According to rVV10, C48H26N20 (P-1) (at 3 GPa) (remark: doubtful: the gap is so narrow that the bands may be crossed or inverted) has a calculated band gap of 0.06 eV.
According to DFT (LDA), Ca4Zr3O10 (I4/mmm) (at 6 GPa) has a calculated band gap of 3.03 eV.
At the rev-vdW-DF2 level, W4Se5S3 (Cm) (+1.5% uniaxial strain along [010]) shows a calculated band gap of 0.91 eV.
According to DFT-r2SCAN, Ti3Cu2Al (P4/mmm) has a calculated band gap of 0.00 eV.
At the revTPSS level, K2PdTe2 (Cmc2_1) shows a calculated band gap of 0.96 eV.
According to optB88-vdW, ZrTaW2C4 (C2/m) (at 3 GPa) has a calculated band gap of 0.00 eV.
According to DFT-HSE06, InAl4As4Sb (I-4m2) (at 8 GPa) has a calculated band gap of 1.69 eV.
At the vdW-DF2 level, PdSe2 (palladium diselenide) (P6_3/mmc) shows a calculated band gap of 0.00 eV. In the lab, PdSe2 (layered pentagonal, Pbca) shows a band gap of 0.5 eV (optical transmission and reflection).
According to DFT-r2SCAN, SnSi4O9 (C2) (at 4.5 GPa) has a calculated band gap of 3.65 eV.
At the OFR2 level, Rb2Sc2Sb2S (I4/mmm) (on the lattice of Rb2Sc2Bi2S) shows a calculated band gap of 0.00 eV.
At the DFT-r2SCAN level, CdMgSe2 (P3m1) shows a calculated band gap of 1.80 eV.
According to DFT-HSE06, Cu2SnTe3 (Imm2) (+0.5% biaxial strain in the (010) plane) (remark: doubtful) has a calculated band gap of 0.27 eV.
According to MN15, Ba2Cu2STeF2 (P4mm) has a calculated band gap of 3.96 eV.
According to DFT-HSE06, BeCd3Zn6S10 (Pm) has a calculated band gap of 2.73 eV.
According to DFT-HSE06, Ba2NiAg3Si2 (P3m1) (at 6 GPa) has a calculated band gap of 0.00 eV.
According to vdW-DF-cx, SnMo3Se6Te2 (P3m1) (at 4.5 GPa) has a calculated band gap of 0.00 eV.
According to DD-r2SCANH, C7H5FO2 (fluorobenzoic acid) (P2_1) has a calculated band gap of 4.70 eV.
According to DFT-HSE06, NaBeP (P6_3/mmc) has a calculated band gap of 2.20 eV.
According to DFT (LDA), Zr2PtS6 (P-31m) (+1% biaxial strain in the (0001) plane) has a calculated band gap of 1.02 eV.
At the HSE06+D3 level, CI4 (carbon tetraiodide) (I-42m) shows a calculated band gap of 2.17 eV.
According to WC, TaRu4Au (F-43m) (on the lattice of TaFe4Au) has a calculated band gap of 0.00 eV.
At the r2SCAN+SOC level, PdCoO2 delafossite shows a calculated band gap of 0.00 eV. Experiment gives it a band gap of 0 eV (a metal, no gap).
According to DFT-HSE06, ZrTi3O8 (Pm) has a calculated band gap of 4.16 eV.
According to GAM, Ti3MoRu2 (P4/mmm) has a calculated band gap of 0.00 eV.
According to GW (G0W0@PBE), C5H4Br2OS2 (C2/c) has a calculated band gap of 4.40 eV.
According to vdW-DF-C09, La2TaNbO8 (C2) (-2.25% biaxial strain in the (100) plane, other dimensions held) has a calculated band gap of 3.65 eV.
At the DFT-PBEsol level, Sn6Si3C (R3m) shows a calculated band gap of 0.00 eV.
At the PBEsol+SOC level, Cs2MnF4 (cesium tetrafluoromanganate(II)) (I4/mmm) shows a calculated band gap of 1.85 eV.
At the LAK level, Ni5Si (Cmmm) (no spin) shows a calculated band gap of 0.00 eV.
At the DFT-HSE06 level, Sn3P4 (P-43m) (-0.8% biaxial strain in the (111) plane) shows a calculated band gap of 1.46 eV.
At the DFT-HSE06 level, Ga3Al5PAs7 (Pm) (-1.6% uniaxial strain along [001]) shows a calculated band gap of 1.84 eV.
At the MGGAC level, Al4CO4 (aluminum tetraoxycarbide) (Cmc2_1) (+2.25% shear strain between [010] and [100]) shows a calculated band gap of 4.72 eV.